DFT results

compound	symmetry	case	functional	remark	result	experiment
Sb5AlN3P3	P3m1	on the lattice of In5AlN3P3	TM	-	calculated E_gap 0.0 eV	-
WP2	C2/m	-1.5% uniaxial strain along [100]	HSEsol	-	volume 14 Å3/atom	unstrained WP2 (C2/m): volume = 14.60 Å³/atom (diffraction)
Co2P2O7	C2/m	-	PBEsol	-	calculated E_gap 0.0 eV	-
TiTaNi	Fmmm	-	AM05	doubtful: it includes the strain energy of another functional's geometry	heat of formation -0.3 eV atom⁻¹	-
RaAuTeF	No. 129	-	LDA	doubtful: the gap is so narrow that the bands may be inverted	harmonic mean of the directional hole effective masses 0.264 mₑ	-
Fe3PtPd2	No. 65	-	HSE06	doubtful: it relaxed to a cell whose proportions differ from the given one's by over 8%	N(E) within ~0.2 eV of E_F 0.319 states/eV per atom; degree of spin polarisation around E_F -42.88 %; highest spin moment of any atom 3.600 μ_B	-
Zr3Hf2AlC2	No. 156	-	PBEsol	-	N(E) within ~0.2 eV of E_F 0.416 states/eV per atom; Hill shear modulus 81.18 GPa; isotropic Young's modulus in the Voigt–Reuss–Hill (VRH) scheme 202.1 GPa; single-crystal elastic constant C11 265.2 GPa; single-crystal elastic constant C12 84.07 GPa; single-crystal elastic constant C13 64.98 GPa	-
PdFeOTe	No. 129	-1.5% strain along [110], no Poisson relaxation	r2SCAN	doubtful: it relaxed to a cell whose proportions differ from the given one's by over 8%	net magnetization 1.1 Bohr magnetons per atom	-